First-principles data

At the OFR2 level, HfSiO4 (I41/amd) (-3% biaxial strain in the (001) plane) shows a volume per atom of 10.3 Å^3/atom. Experiment gives unstrained HfSiO4 (I41/amd) a volume of 10.73 Å³/atom (diffraction).
At the hybrid DFT (HSE06) level, hexagonal PdRuNb (P6_3/mmc) shows a calculated bandgap of 0.00 eV.
According to DFT (r2SCAN), tetragonal CdAg2Se4 (I4_1/a) has a lowest q = 0 optical phonon frequency ν_opt (minus sign if imaginary) of 26.90 1/cm.
According to mBEEF, rhombohedral Bi2CaS4 (R-3m) has an electron effective mass m* of 0.34 m_e.
According to PET-OMAD-S (machine-learned potential), orthorhombic Ga3Ta3B (Imm2) has an ω_max(Γ) of the simulation cell of 644.5 1/cm.
According to DFT (r2SCAN), MoIr3 (P63/mmc) has an ab-plane electron-phonon resistivity at 300 K of 15.03 μΩ·cm, a phonon-induced electrical resistivity in the c direction at 300 K of 14.57 μΩ·cm, a λep of 0.408 and an electronic MFP λe (T = 300 K) of 7.299 nm.
According to SCAN, triclinic Ge3Se5O (P1) (remark: doubtful: it includes the strain energy of another functional's geometry) has a mixing energy relative to GeO2 and GeSe2 in the P3121 structure of 53.98 meV atom⁻¹.
According to DFT (LDA), rhombohedral H4SnNCl3 (R3) (at p = 3 GPa) has a calculated minimum vertical band gap of 1.001 eV.
At the HISS+SOC level, tetragonal AlPd2Ta (P4/mmm) ((001)-plane biaxial strain: -1%) (remark: without LO-TO splitting) shows a maximum zone-center phonon frequency (no LO-TO splitting) of 299 1/cm.
According to DFT-PBEsol, monoclinic Ga3GeCN3 (Pm) has a volume per atom of 11.5 Å^3/atom.
At the PET-OMat-S (machine-learned potential) level, orthorhombic PtRhLaCa (Amm2) shows a volume per atom of 23.7 Å^3/atom.
According to DFT-PBEsol, monoclinic InAg3La2 (Cm) has a ΔEf of -0.36 eV per atom.
At the PBEsol on HSE06 bands with spin–orbit coupling level, rhombohedral GaInMgO4 (R3m) shows an orientation-averaged electron mobility at 300 K of 254.5 cm2/V·s, an electron mobility (⊥ c, 300 K) of 276.0 cm2/V·s, a μe,∥c (300 K) of 211.6 cm2/V·s, a mean mobility of electrons parallel to the strained plane at T = 300 K of 276.0 cm2/V·s and a μn (300 K, normal to strain plane) of 211.6 cm2/V·s.
According to DFT (r2SCAN), orthorhombic Sn2CuAu2Ni (Immm) (uniaxial strain ∥ [001]: +2.25%) has a maximum first-shell bond length around nickel of 2.860 Å and a mean lateral strain ε_lat of -0.846 %.
At the hybrid DFT (HSE06) level, triclinic HgCu2BrCl2I (P1) shows a calculated bandgap of 1.78 eV.
At the PET-OMat-S (machine-learned potential) level, hexagonal Pd3W (P6_3/mmc) shows a volume per atom of 15.2 Å^3/atom.
At the DFT-PBEsol level, tetragonal HgNiYSi2 (I-4m2) shows a lowest q = 0 optical phonon frequency ν_opt (minus sign if imaginary) of 82.54 1/cm.
According to DFT (LDA), monoclinic CuNb (P2/m) has a calculated bandgap of 0.00 eV.
At the HISS level, rhombohedral cesium hexafluoroosmate(V) (R-3m) (remark: without LO-TO splitting) shows a maximum zone-center phonon frequency (no LO-TO splitting) of 715 1/cm.
At the DFT (r2SCAN) level, Ta4TiC2N3 (P3m1) shows a calculated bandgap of 0.00 eV.
At the DFT-PBEsol level, tetragonal VTiCN (P4mm) shows a compression modulus of 303 GPa.
According to rVV10, trigonal PbSnGe2Te6 (P312) (remark: doubtful: the cell and its end members may not have kept one structure) has a mixing energy relative to SnGeTe3 and PbGeTe3 in the P-31m structure of -2.810 meV atom⁻¹.
At the vdW-DF-C09 level, SrMg2H6 (P-31m) (-1.5% biaxial strain in the (11-20) plane) shows a volume per atom of 12.6 Å^3/atom.
According to PBEsol+DMFT, TiO (P-62m) has a largest long-lived d-shell local moment in the paramagnetic state of 0.000 μ_B, a max. d-shell μ_inst of 1.476 μ_B and a mass enhancement m*/m of 1.212.